Computed values

Q: What does hybrid DFT (HSE06) give for orthorhombic Cu₂CoO₃ (Pmmn)?
A: The computed band gap is 3.06 eV.
In experiments on Cu2CoO3 (Pmmn), the band gap is 1.34 eV (nanostructure, diffuse reflectance).

Q: What does DFT (r2SCAN) give for orthorhombic LuBC₂ (Pbam)?
A: The computed band gap is 0.00 eV.

Task: estimate the hybrid DFT (HSE06) result for orthorhombic LiAl₃P₂S₂ (Pmc2₁).
Answer: computed band gap 3.16 eV

Q: What does r²SCAN+rVV10 give for rhombohedral Bi₂Hf₅S₁₃ (R3̄m)?
A: The computed band gap is 0.74 eV.

Task: estimate the hybrid DFT (HSE06) result for brannerite-type MgV₂O₆ (C2/m).
Answer: computed band gap 4.16 eV

Task: estimate the DFT (r2SCAN) result for monoclinic FeSbTe (P2₁/c).
Answer: computed band gap 0.70 eV

Q: What does DFT (r2SCAN) give for orthorhombic Li₂Mn₃N₃ (Pmmn)?
A: The computed band gap is 0.00 eV.

Q: What does hybrid DFT (HSE06) give for orthorhombic CsNaTiO₃ (Cmcm)?
A: The computed band gap is 5.16 eV.

Task: estimate the DFT (r2SCAN) result for hexagonal Y₅Tl₃ (P6₃/mcm).
Answer: computed band gap 0.00 eV

Q: What does DFT (PBE) give for orthorhombic Mg₃Ti₂B₁₀ (Cmmm)?
A: The computed band gap is 0.00 eV.

Q: What does r²SCANh give for tetragonal Pb₂ThTiO₆ (P4mm)?
A: The computed band gap is 3.01 eV.

Task: estimate the DFT (r2SCAN) result for rhombohedral Ag₃VO₄ (R3c).
Answer: computed band gap 1.36 eV

Q: What does DFT (r2SCAN) give for CsGa3 (I-4m2)?
A: The computed band gap is 0.32 eV.

Task: estimate the HSEsol result for ZnP2 (Pna21).
Answer: computed band gap 2.12 eV
Experiment gives ZnP2 (P41212) a band gap of 2.21 eV (optical spectra).

Q: What does hybrid DFT (HSE06) give for rhombohedral K₄PtO₂ (R3̄m)?
A: The computed band gap is 2.27 eV.

Task: estimate the hybrid DFT (HSE06) result for tetragonal LiCeMgHg (P4/nmm).
Answer: computed band gap 0.00 eV

Q: What does hybrid DFT (HSE06) give for cubic perovskite CsHgF₃?
A: The computed band gap is 2.43 eV.

Task: estimate the hybrid DFT (HSE06) result for monoclinic LuCu₂ScS₄ (Pc).
Answer: computed band gap 2.09 eV

Q: What does DFT (r2SCAN) give for orthorhombic ErAsTe (Pnma) (remark: 4f levels left out)?
A: The computed band gap is 0.35 eV.

Q: What does DFT (PBE) give for orthorhombic Ta₄AlGe (F222)?
A: The computed band gap is 0.00 eV.

Q: What does hybrid DFT (HSE06) give for tetragonal ordered K₀.₅Na₀.₅Cl (I4₁/amd)?
A: The computed band gap is 6.45 eV.

Q: What does DFT (PBE) give for orthorhombic ZnGeN₂ (Pmn2₁)?
A: The computed band gap is 0.00 eV.
When ZnGeN2 (Pna21) is measured, the band gap is 3.2 eV (powder, diffuse reflectance at room temperature).

Task: estimate the DFT (r2SCAN) result for tetragonal RbCuO (I4₁/amd).
Answer: computed band gap 1.42 eV

Q: What does DFT (r2SCAN) give for Mn2FeNiSb2 (P-4m2)?
A: The computed band gap is 0.00 eV.

Task: estimate the DFT (PBE) result for Gd2Zn6Ge3 (P-62m).
Answer: computed band gap 0.00 eV

Q: What does hybrid DFT (HSE06) give for cubic BAs?
A: The computed band gap is 1.82 eV.
When BAs (F-43m) is measured, the band gap is 1.8 eV (approximate value).

Task: estimate the r²SCAN+U result for tetragonal RbMnF₅ (P4/m).
Answer: computed band gap 2.29 eV

Task: estimate the HSEsol result for tetragonal KSn₂Br₅ (I4/mcm).
Answer: computed band gap 2.91 eV

Task: estimate the hybrid DFT (HSE06) result for monoclinic NaBeF₃ (P2₁/c).
Answer: computed band gap 9.66 eV

Task: estimate the DFT (r2SCAN) result for delafossite CuAlO₂ (R3̄m).
Answer: computed band gap 2.24 eV

Q: What does hybrid DFT (HSE06) give for monoclinic RbBiSi₂O₆ (C2)?
A: The computed band gap is 5.52 eV.

Task: estimate the hybrid DFT (HSE06) result for monoclinic InTeCl (P2₁/c).
Answer: computed band gap 2.53 eV